First-principles data

## CePd2Sn2 (space group P2_1/m)
r2SCAN meta-GGA results
remark: the magnetic order is undecided
maximum local magnetic moment: 1.03 Bohr magnetons
Js: 0.11 T
unsigned degree of spin polarisation at EF: 11 %
energy by which FM order is favored over the best competing order: 1 meV per magnetic atom

## Nb4VS8 (space group P6_3/mmc)
r2SCAN+rVV10 results
remark: the magnetic order is undecided
maximum local magnetic moment: 1.73 Bohr magnetons
Js: 0.09 T
unsigned degree of spin polarisation at EF: 11 %
energy by which FM order is favored over the best competing order: 0.0 meV per magnetic atom

## Na2CoO3 (space group Cmc2_1)
r2SCAN meta-GGA results
maximum local magnetic moment: 2.82 Bohr magnetons
Js: 0.00 T
energy by which FM order is favored over the best competing order: -304 meV per magnetic atom

## Mo2FeB2 (molybdenum iron boride) (space group P4/mbm)
r2SCAN meta-GGA results
maximum local magnetic moment: 2.55 Bohr magnetons
Js: 0.00 T
unsigned degree of spin polarisation at EF: 0.00 %
energy by which FM order is favored over the best competing order: -89 meV per magnetic atom

## MnIr4 (space group I4/m)
r2SCAN meta-GGA results
maximum local magnetic moment: 3.54 Bohr magnetons
Js: 0.00 T
unsigned degree of spin polarisation at EF: 0.00 %
energy by which FM order is favored over the best competing order: -108.9 meV per magnetic atom

## FeCu3Al6 (space group P3m1)
r2SCAN meta-GGA results
maximum local magnetic moment: 1.17 Bohr magnetons
Js: 0.00 T
unsigned degree of spin polarisation at EF: 0.00 %
energy by which FM order is favored over the best competing order: -22 meV per magnetic atom

## Sm4Cd3 (space group R-3)
r2SCAN meta-GGA results
remark: 4f moments left out
maximum local magnetic moment: 0.44 Bohr magnetons
Js: 0.11 T
unsigned degree of spin polarisation at EF: 31 %

## wurtzite cobaltous oxide (space group P6_3mc)
r2SCAN+U results
maximum local magnetic moment: 2.46 Bohr magnetons
Js: 0.00 T
energy by which FM order is favored over the best competing order: -56 meV per magnetic atom
experiment: CoO (NaCl type): ordered moment = 3.8 μB (for Co, low temperature, type 2 structure, moment 11.5 deg from [001], neutron diffraction)

## LiMo2O4 (space group Imma)
r2SCAN+U results
maximum local magnetic moment: 1.68 Bohr magnetons
Js: 0.00 T
energy by which FM order is favored over the best competing order: -104 meV per magnetic atom

## CrNb3S6 (space group P6_322)
r2SCAN+rVV10 results
maximum local magnetic moment: 2.78 Bohr magnetons
Js: 0.20 T
unsigned degree of spin polarisation at EF: 89 %
energy by which FM order is favored over the best competing order: 17 meV per magnetic atom
experiment: saturation moment per atom = 0.32 μB (hexagonal Nb3CoS6 type, single crystal, 2 K, SQUID magnetometry)

## BaIrO3 (barium iridium trioxide) (space group C2/c)
r2SCAN meta-GGA results
maximum local magnetic moment: 0.64 Bohr magnetons
Js: 0.17 T
unsigned degree of spin polarisation at EF: 76 %
energy by which FM order is favored over the best competing order: 7 meV per magnetic atom
experiment: BaIrO3 (9-layer polytype, C2/m): saturation moment per atom = 0.006 μB (5 K, magnetisation)

## Ta3Co3C (space group Fd-3m)
DFT (PBEsol) results
maximum local magnetic moment: 0.80 Bohr magnetons
Js: 0.15 T
unsigned degree of spin polarisation at EF: 43 %
energy by which FM order is favored over the best competing order: 12 meV per magnetic atom

## antiperovskite Co3ZnN
r2SCAN meta-GGA results
maximum local magnetic moment: 1.18 Bohr magnetons
Js: 0.81 T
unsigned degree of spin polarisation at EF: 35 %
energy by which FM order is favored over the best competing order: 42 meV per magnetic atom

## NiSc3AlS7 (space group P6_3)
r2SCAN meta-GGA results
maximum local magnetic moment: 1.38 Bohr magnetons
Js: 0.00 T
energy by which FM order is favored over the best competing order: -50 meV per magnetic atom

## Fe5Sb4 (space group Imm2)
r2SCAN meta-GGA results
maximum local magnetic moment: 2.79 Bohr magnetons
Js: 0.89 T
unsigned degree of spin polarisation at EF: 27 %
energy by which FM order is favored over the best competing order: 27 meV per magnetic atom

## Fe3Ni12Zn (space group P4/mmm)
r2SCAN meta-GGA results
maximum local magnetic moment: 3.17 Bohr magnetons
Js: 1.14 T
unsigned degree of spin polarisation at EF: 40 %
energy by which FM order is favored over the best competing order: 11 meV per magnetic atom

## V5Te8 (space group C2/m)
r2SCAN meta-GGA results
maximum local magnetic moment: 2.01 Bohr magnetons
Js: 0.32 T
unsigned degree of spin polarisation at EF: 79 %
energy by which FM order is favored over the best competing order: 16 meV per magnetic atom

## MgTi2(PO4)3 (space group R-3c)
HSE06 hybrid DFT results
remark: the magnetic order is undecided
maximum local magnetic moment: 0.36 Bohr magnetons
Js: 0.05 T
energy by which FM order is favored over the best competing order: 0.0 meV per magnetic atom

## Fe2Co5 (space group C2/m)
r2SCAN meta-GGA results
maximum local magnetic moment: 3.00 Bohr magnetons
Js: 2.26 T
unsigned degree of spin polarisation at EF: 62 %
energy by which FM order is favored over the best competing order: 165 meV per magnetic atom

## Mn2Rh3Al (space group Cmmm)
r2SCAN meta-GGA results
maximum local magnetic moment: 3.87 Bohr magnetons
Js: 0.00 T
unsigned degree of spin polarisation at EF: 0.00 %
energy by which FM order is favored over the best competing order: -35 meV per magnetic atom

## LiFeGeO4 (space group R3)
r2SCAN+U results
maximum local magnetic moment: 3.82 Bohr magnetons
Js: 0.00 T
energy by which FM order is favored over the best competing order: -7 meV per magnetic atom

## Heusler Co2MnGe
r2SCAN meta-GGA results
maximum local magnetic moment: 3.17 Bohr magnetons
Js: 1.27 T
unsigned degree of spin polarisation at EF: 80 %
energy by which FM order is favored over the best competing order: 149 meV per magnetic atom
experiment: ordered moment = 3.6 μB (L21, for Mn), saturation magnetisation = 1.259 T (L21)

## Ti2NbZn (space group P4/mmm)
r2SCAN meta-GGA results
maximum local magnetic moment: 0.98 Bohr magnetons
Js: 0.00 T
unsigned degree of spin polarisation at EF: 0.00 %
energy by which FM order is favored over the best competing order: -40 meV per magnetic atom

## Ti3Co2Ga3 (space group P63/mcm)
DFT (PBEsol) results
maximum local magnetic moment: 0.81 Bohr magnetons
Js: 0.00 T
unsigned degree of spin polarisation at EF: 0.00 %
energy by which FM order is favored over the best competing order: -5 meV per magnetic atom